formula	space group	system	theory	result	measured
ilmenite-type SnMnO3	-	biaxially strained by -0.75% in the (0001) plane	r2SCAN	a 5.329 Å; unit-cell edge length c 14.61 Å; mass density 6.146 g cm⁻³; average nearest-neighbor distance 2.056 Å; shortest Mn–X distance (X in the first shell) 2.112 Å; first-shell Mn bond distance (max.) 2.318 Å	unstrained SnMnO3 (R-3): a = 5.359, c = 14.505 Å (diffraction)
FeTaO2Se2	P2/m	-1.5% uniaxial strain along [001]	PBEsol	a 5.670 Å; unit-cell edge length b 3.082 Å; unit-cell edge length c 5.546 Å; mass density 7.585 g cm⁻³; average nearest-neighbor distance 2.164 Å; shortest Fe–X distance (X in the first shell) 2.127 Å	-
LaPt2Si	R-3m	-	PBEsol	a 4.193 Å; unit-cell edge length c 15.67 Å; mass density 11.63 g cm⁻³; average nearest-neighbor distance 2.659 Å; shortest La–X distance (X in the first shell) 3.113 Å; first-shell La bond distance (max.) 3.561 Å	-
orthorhombic NbZrHfN3	Imm2, No. 44	-	PBEsol	a 3.165 Å; unit-cell edge length b 4.459 Å; unit-cell edge length c 9.533 Å; mass density 9.989 g cm⁻³; average nearest-neighbor distance 2.213 Å; shortest Hf–X distance (X in the first shell) 2.188 Å	-
monoclinic Sn4Ni3Co3S4	Cm, No. 8	biaxially strained by +1.6% in the (001) plane	PBEsol	a 9.363 Å; unit-cell edge length b 5.408 Å; unit-cell edge length c 9.181 Å; mass density 7.282 g cm⁻³; average nearest-neighbor distance 2.290 Å; shortest Ni–X distance (X in the first shell) 2.153 Å	-
tetragonal ReWO6	P4/mmm, No. 123	uniaxially strained by +3% along [001]	PBEsol	a 5.346 Å; unit-cell edge length c 3.899 Å; mass density 6.945 g cm⁻³; average nearest-neighbor distance 1.897 Å; first-shell O bond distance (max.) 1.949 Å; average strain perpendicular to the loading direction -0.201 %	-
RuNiCu	Fmm2	at 10 GPa	PBE	a 2.706 Å; unit-cell edge length b 4.224 Å; unit-cell edge length c 12.62 Å; mass density 10.28 g cm⁻³; average nearest-neighbor distance 2.445 Å; shortest Ru–X distance (X in the first shell) 2.492 Å	-
hexagonal InLa3	P63/mmc, No. 194	-	PBEsol	a 7.155 Å; unit-cell edge length c 5.559 Å; mass density 7.163 g cm⁻³; average nearest-neighbor distance 3.323 Å; shortest La–X distance (X in the first shell) 3.307 Å; first-shell La bond distance (max.) 3.848 Å	-
trigonal ordered Sc0.5Al0.5N	P3m1, No. 156	-	PBEsol	a 3.327 Å; unit-cell edge length c 5.118 Å; mass density 3.383 g cm⁻³; average nearest-neighbor distance 1.940 Å	-
orthorhombic Mg4Cd3O7	Imm2, No. 44	uniaxially strained by -0.5% along [010]	r2SCAN	a 3.338 Å; unit-cell edge length b 23.47 Å; unit-cell edge length c 4.853 Å; mass density 4.774 g cm⁻³; average nearest-neighbor distance 2.017 Å; shortest Cd–X distance (X in the first shell) 2.193 Å	-
tetragonal Al2CuAg2Ir	P-4m2, No. 115	at 8 GPa	PBEsol	a 4.276 Å; unit-cell edge length c 5.399 Å; mass density 8.837 g cm⁻³; average nearest-neighbor distance 2.445 Å; shortest Ag–X distance (X in the first shell) 2.429 Å; first-shell Ag bond distance (max.) 2.765 Å	-
monoclinic Zn3Ni3Ge2	Pm, No. 6	biaxially strained by +1% in the (001) plane	PBEsol	a 4.477 Å; unit-cell edge length b 4.246 Å; unit-cell edge length c 5.297 Å; mass density 8.535 g cm⁻³; average nearest-neighbor distance 2.511 Å; shortest Ni–X distance (X in the first shell) 2.505 Å	-
orthorhombic Pd3Rb2Te4	Fddd, No. 70	-	PBE	a 6.909 Å; unit-cell edge length b 11.99 Å; unit-cell edge length c 28.91 Å; mass density 5.552 g cm⁻³; average nearest-neighbor distance 2.940 Å; shortest Te–X distance (X in the first shell) 2.645 Å	-
beta-Mg2P2O7	C2/m	-	PBEsol	a 6.447 Å; unit-cell edge length b 8.302 Å; unit-cell edge length c 4.511 Å; mass density 3.147 g cm⁻³; average nearest-neighbor distance 1.629 Å; β (conventional cell) 103.4 °	Mg2P2O7 (monoclinic, P21/c): density 3.06 g/cm³
δ2-MoN	-	uniaxially strained by +1% along [1-100]	PBE	a 2.878 Å; unit-cell edge length c 5.666 Å; mass density 9.043 g cm⁻³; average nearest-neighbor distance 2.179 Å; shortest Mo–X distance (X in the first shell) 2.179 Å; first-shell Mo bond distance (max.) 2.181 Å	unstrained MoN (hexagonal): density 9.18 g/cm³ (theoretical density)
monoclinic Ta2NiPb3O9	Cm, No. 8	-	PBE+U	a 5.768 Å; unit-cell edge length b 17.35 Å; unit-cell edge length c 4.102 Å; β (conventional cell) 90.50 °	-